Task: estimate the r²SCAN result for Ca5S4Se (I4/mmm).
Answer: B_0 59 GPa

Task: estimate the HSE06 result for AgPdGa (No. 187).
Answer: mean atomic volume 16 Å^3/atom

Task: estimate the PBEsol result for Mg4Cu3Ga (No. 123) (same cell size and shape as Mg4Au3Ga) (remark: doubtful).
Answer: density of electronic states g(E) within roughly 0.2 eV on either side of the Fermi level 0.354 states/eV per atom

Task: estimate the HSE06 result for ScRhZn4 (No. 216).
Answer: mean atomic volume 15 Å^3/atom

Q: What does PBEsol give for Mo3TiC4 (No. 65) (same cell size and shape as Nb3TiC4)?
A: The mean NN distance is 2.202 Å and the average Mo-site bond length (6 nearest neighbors) is 2.210 Å.

Task: estimate the PBEsol result for Mg2Hg2Se3Te (R3m) (-1% biaxial strain in the (11-20) plane).
Answer: lowest q = 0 optical phonon frequency ν_opt (minus sign if imaginary) 17.69 cm^-1

Task: estimate the r²SCAN result for RbKAgNbO4 (No. 82).
Answer: highest Γ-point phonon frequency of the simulation cell 812.9 cm^-1

Task: estimate the PBEsol result for PtPd6Au (Fm-3m).
Answer: mean atomic volume 15 Å^3/atom

Task: estimate the PBEsol result for Li2BaSrSb2 (No. 164) (remark: doubtful).
Answer: static dielectric constant 27

Q: What does BEEF-vdW give for CaCdGa3 (I-4m2)?
A: The lowest q = 0 optical phonon frequency ν_opt (minus sign if imaginary) is 11.49 cm^-1.

Task: estimate the PBEsol result for NaScO2 (No. 122) (remark: without LO-TO splitting).
Answer: highest-frequency Γ mode without LO–TO splitting 677 cm^-1

Q: What does r²SCAN give for AgMg2GaO4 (No. 121) (+1.12% shear deformation between [001] and [100])?
A: The E_strained − E_unstrained is 0.267 meV atom⁻¹ and the shearing stress is 0.605 GPa.

Q: What does optB88-vdW give for Y3ScC2S2 (P3m1)?
A: The formation energy from the elements is -1.5 eV/atom.

Task: estimate the r2SCAN+rVV10 result for BaCaPtO3 (No. 12).
Answer: mean atomic volume 15 Å^3/atom

Q: What does r²SCAN give for Sr2CdO3 (No. 71) (remark: doubtful: two programs disagree under PBEsol)?
A: The static dielectric constant is 32.

Task: estimate the PET-OMat-S (machine-learned potential) result for Mg2Pb3 (No. 166).
Answer: formation energy from the elements 0.0 eV/atom

Task: estimate the r2SCAN+rVV10 result for NbVCo10 (No. 12) (remark: doubtful: it includes the strain energy of another functional's geometry).
Answer: formation energy from the elements 0.0 eV/atom

Task: estimate the r2SCAN+rVV10 result for hexagonal BN.
Answer: lattice constant a 2.501 Å, ρ_calc 2.332 g cm⁻³, mean NN distance 1.444 Å, shortest B nearest-neighbour distance 1.444 Å and longest B bond length in the first coordination shell 1.444 Å
Experimentally, it has a = 2.504, c = 6.661 Å (hexagonal (layered)) and a density of 2.27 g/cm³ (hexagonal, theoretical density).

Task: estimate the PET-OMat-S (machine-learned potential) result for Ti4WIr3 (No. 139).
Answer: elastic modulus C44 95.85 GPa, isotropic Poisson ratio (VRH) 0.319, v_L (polycrystal) 5.040 km/s, shear sound speed (polycrystalline) 2.598 km/s and Debye characteristic temperature from elastic data 349.6 K

Task: estimate the PET-OMAD-S (machine-learned potential) result for BaCaZn2Ag2 (P-3m1).
Answer: VRH shear modulus G 14.09 GPa, VRH Young's modulus 37.88 GPa, elastic modulus C11 72.66 GPa, elastic modulus C12 35.79 GPa, elastic modulus C13 32.64 GPa and elastic modulus C33 40.12 GPa

Q: What does GFN1-xTB (tight binding) give for Al4NAs3 (Amm2) (+2% biaxial strain in the (010) plane) (remark: doubtful: it relaxed to a cell whose proportions differ from the given one's by over 8%; without LO-TO splitting)?
A: The highest-frequency Γ mode without LO–TO splitting is 457 cm^-1.

Task: estimate the rSCAN result for MnPbSeTe (Pmn21) (remark: not the ground state).
Answer: net spin moment 1.2 μ_B/atom

Q: What does r²SCAN give for Ga2SbAs (P3m1) (3 + 3 superlattice)?
A: The ρ_calc is 5.413 g cm⁻³, the mean NN distance is 2.522 Å, the lattice constant a is 4.178 Å, the unit cell dimension c is 20.46 Å, the mean bond length at the As site for 4-fold coordination is 2.511 Å and the mean bond length at the Sb site for 4-fold coordination is 2.609 Å.

Task: estimate the GFN1-xTB (tight binding) result for rocksalt InN ((110) biaxial strain, ε = -2.4%).
Answer: mean atomic volume 14 Å^3/atom
In experiments on unstrained InN (P63mc), the volume is 15.39 Å³/atom (diffraction).